Computed values

evGW@r²SCAN gives cesium calcium iodide (Cmcm, no. 63) a calculated Eg (direct) of 6.901 eV.
DFT-PBEsol predicts that hexaindium heptasulfide (P21/m, no. 11) (uniaxial ε_[010] = +1.6%, ε⊥ = 0) has an energy relative to the unstrained structure of 1.519 meV/atom and a uniaxial stress (tension positive) of 1.407 GPa.
AM05 predicts that NiAs-type SnIr (P63/mmc, no. 194) ((11-20) biaxial strain, ε = +0.75%) has a N(E) within ~0.2 eV of EF of 0.395 states/eV per atom and a Fermi velocity averaged over the Fermi surface of 7.732 10⁵ m/s.
DFT (LDA) gives Ga2HgTe2Se2 (P1, no. 1) an average electron effective mass of 0.08 mₑ.
r²SCAN+SOC gives Ni3Cd (I4/mmm) (on the lattice of Ni3Ga) a N(E) within ~0.2 eV of EF of 0.966 states/eV per atom, a maximum atom-resolved spin moment of 0.567 μB and a maximum absolute m_orb over all atomic sites of 0.058 μB.
DFT-r2SCAN predicts that Co3Sr2O3S2 (Pbam, no. 55) (remark: not the ground state) has a calculated band gap of 0.00 eV.
N12 predicts that MgIr2O6 (Cmmm) has a formation energy from the elements of -1.13 eV per atom.
PET-OMat-S+D3(BJ) (machine-learned potential) gives C4H8N10O8 (P-1) (remark: doubtful: it relaxed to a cell whose proportions differ from the given one's by over 8%) a mean atomic volume of 10.1 Å3/atom. When C4H8N10O8 (P-1) is measured, the volume is 9.79 Å³/atom (296 K, diffraction).
DFT-r2SCAN gives scandium tantalate (I41/a, no. 88) (20 GPa) a unit-cell parameter a of 4.878 Å, a c lattice constant of 10.02 Å, a ρ_calc of 8.078 g/cm^3, an avg. NN distance rNN of 1.931 Å and a ⟨dNN⟩ (Sc site, 8-fold coordination) of 2.155 Å.
DFT-r2SCAN gives BaTi2O5 (Pnma) (+0.8% uniaxial strain along [010]) a unit-cell parameter a of 10.24 Å, a unit-cell parameter b of 3.956 Å, a c lattice constant of 10.90 Å, a ρ_calc of 4.710 g/cm^3, an avg. NN distance rNN of 1.942 Å and a shortest Ba–X distance (X in the first shell) of 2.724 Å. In experiments on BaTi2O5 (Pnma), a = 10.238, b = 3.927, c = 10.928 Å (diffraction, on the paper's own axes). In experiments on unstrained BaTi2O5 (monoclinic, C2), the density is 5.2 g/cm³ (single crystal).
DFT-r2SCAN gives BaCdH4F8 (F222) (on the lattice of SrCdH4F8) an average electron effective mass of 0.59 mₑ.
DFT-PBEsol gives beta-Mn-type Al2Mo3C (uniaxially strained by +1.6% along [111]) a mean atomic volume of 13.3 Å3/atom.